Computed values

HSE06 run on Ba5As2 [C2/c], (001) surface, 12.9 Å film finished: calculated energy band gap = 0.00 eV
evGW0@PBEsol run on Sb2Ge2O7 [C2/m] finished: calculated energy band gap = 3.04 eV
LDA run on Zr₂Co₂Sn(100) slab [P4/mbm], 14.2 Å film finished: calculated energy band gap = 0.00 eV
PBEsol+DMFT run on IrRh2In4 [R-3m], (10-11) surface, 3.8 Å film finished: calculated energy band gap = 0.00 eV
PBEsol run on RuIr3S8 [R-3] finished: calculated energy band gap = 0.00 eV
PBEsol run on Mg₄PdAg₂Si [C2/m] finished: calculated energy band gap = 0.00 eV
HSE12s run on NiRhF6 [R-3], (10-10) surface, 4.3 Å film finished: calculated energy band gap = 0.39 eV
HSE06 run on V₈Mo₃(001) slab [C2/m], 11.3 Å film finished: calculated energy band gap = 0.00 eV
HISS run on NbMo(311) slab [Fd3̄m], 7.7 Å film finished: calculated energy band gap = 0.00 eV
HSE06 run on alpha-Sr₂VO₄(100) slab [I4/mmm], 7.6 Å film finished: calculated energy band gap = 0.00 eV [experimental value: Sr2VO4 (I4/mmm): band gap 0.2 eV (film, optical conductivity)]
HSE06 run on Ti₃Mo₅(010) slab [C2/m], 6.7 Å film finished: calculated energy band gap = 0.00 eV
PBEsol run on Hf₄ZrBN₄ [I4/m] finished: calculated energy band gap = 0.00 eV